DFT results

[r2SCAN meta-GGA] Zr3HfCN3 (#156): volume = 12 Å³ per atom
[DFT (PBEsol)] Ca2Ge (#225), -1.5% biaxial strain parallel to (001): volume = 29 Å³ per atom; vs measured: unstrained Ca2Ge (P63mc): volume 31.39 Å³/atom (diffraction)
[MACE-MPA-0+D3(BJ) (machine-learned potential)] ordered Mg0.2Cd0.4Zn0.4S (#44): volume = 22 Å³ per atom
[DFT (PBEsol)] GaSc2N3 (#59): volume = 11 Å³ per atom